Formula	Space group	System	Method	Remark	Result	experimental value
NbGeCSi	P3m1	(11-20) surface, 5.5 Å film	PBE	doubtful	density of states within about 0.2 eV of the Fermi energy 0.380 states/eV per atom	-
titanium aluminide (TiAl)	-	(110) film, roughly 8 Å in thickness, corresponding to a {100} face of the cubic parent	r2SCAN	-	density of states within about 0.2 eV of the Fermi energy 1.040 states/eV per atom	-
CrFeTe2	P-3m1, trigonal	-	LDA	-	density of states within about 0.2 eV of the Fermi energy 0.530 states/eV per atom; mean Fermi velocity ⟨vF⟩ 3.650 10⁵ m/s; spin polarization near EF 57.60 %; maximum spin magnetic moment on a single atom 3.135 μB	-
Pt3SSe5	R3, rhombohedral	-	PBE+D3(BJ)	doubtful	density of states within about 0.2 eV of the Fermi energy 0.203 states/eV per atom	-
niobium monoxide (NbO)	-	(110) film, thickness: approx. 8 Å	PBE	-	density of states within about 0.2 eV of the Fermi energy 0.714 states/eV per atom	-
VNbO4	I-4m2, tetragonal	(100) face, 7.7 Å slab	PBEsol	-	density of states within about 0.2 eV of the Fermi energy 0.524 states/eV per atom; spin polarization near EF 86.52 %; maximum spin magnetic moment on a single atom 1.733 μB	-
rutile vanadium dioxide	P42/mnm, tetragonal	(100) face, 9.2 Å slab	PBE	-	density of states within about 0.2 eV of the Fermi energy 0.402 states/eV per atom; spin polarization near EF 97.89 %; maximum spin magnetic moment on a single atom 1.372 μB	-
half-Heusler NiMnSb	F-43m, cubic	-	PBE	-	density of states within about 0.2 eV of the Fermi energy 0.250 states/eV per atom; mean Fermi velocity ⟨vF⟩ 7.983 10⁵ m/s; spin polarization near EF 94.44 %; maximum spin magnetic moment on a single atom 3.690 μB	ordered moment = 3.79 μB (for Mn, 15 K, polarized neutron scattering)
FeCl2	R-3m	-	rev-vdW-DF2	-	density of states within about 0.2 eV of the Fermi energy 0.805 states/eV per atom; mean Fermi velocity ⟨vF⟩ 1.501 10⁵ m/s; spin polarization near EF -100 %; maximum spin magnetic moment on a single atom 3.498 μB	ordered moment = 4.5 μB (for Fe, neutron diffraction)
tantalum disilicide (TaSi2)	I4/mmm, tetragonal	(101) face, 9.1 Å slab	r2SCAN	-	density of states within about 0.2 eV of the Fermi energy 0.480 states/eV per atom	-
ScNbS2Se2	C2/m, monoclinic	-	vdW-DF-C09	-	density of states within about 0.2 eV of the Fermi energy 0.217 states/eV per atom	-
TaNb2P3	P-6m2, hexagonal	(11-20) face, 10.0 Å slab	r2SCAN	-	density of states within about 0.2 eV of the Fermi energy 0.443 states/eV per atom	-
B11 ZrAg	P4/nmm, tetragonal	(001) face, 6.5 Å slab	r2SCAN	-	density of states within about 0.2 eV of the Fermi energy 1.983 states/eV per atom	-
Ru2PAs	Pmc21	-	PBEsol	-	density of states within about 0.2 eV of the Fermi energy 0.541 states/eV per atom	-
Cu2GaBi	P-6m2	-	PW91	-	density of states within about 0.2 eV of the Fermi energy 0.325 states/eV per atom; mean Fermi velocity ⟨vF⟩ 10.58 10⁵ m/s	-
PtAuSn8	-	(010) film, about 12 Å thick (on the ordered crystal's own axes), with Ge for the outermost Sn	PBE	doubtful	density of states within about 0.2 eV of the Fermi energy 0.345 states/eV per atom	-
LiAg3Pd2H4	Amm2	(010) surface, 4.6 Å film	PBEsol	-	density of states within about 0.2 eV of the Fermi energy 0.131 states/eV per atom	-
HfZrC2	R-3m, rhombohedral	(10-10) face, 5.7 Å slab	PBE	-	density of states within about 0.2 eV of the Fermi energy 0.616 states/eV per atom	-
PdZn	R-3m	(11-20) surface, 4.2 Å film	LDA	-	density of states within about 0.2 eV of the Fermi energy 0.414 states/eV per atom	-
Pt2Mo-type VNi2	Immm	(100) surface, 3.7 Å film	LDA	-	density of states within about 0.2 eV of the Fermi energy 1.556 states/eV per atom	-
CoFe	Pm-3m, cubic	(110) face, 15.4 Å slab	PBEsol	doubtful: the cells may differ in a second way, such as a distortion that only some of them made, so their differences needn't come from the stated change	density of states within about 0.2 eV of the Fermi energy 2.472 states/eV per atom	-
AgCuSn	I4/mmm, tetragonal	-	r2SCAN	-	density of states within about 0.2 eV of the Fermi energy 0.312 states/eV per atom	-
palladium (Pd)	-	(111) face, 4.6 Å slab	PBE	-	density of states within about 0.2 eV of the Fermi energy 2.407 states/eV per atom	-
TiIrSi2	Pmn21, orthorhombic	(100) face, 5.9 Å slab	PBE	-	density of states within about 0.2 eV of the Fermi energy 0.624 states/eV per atom	-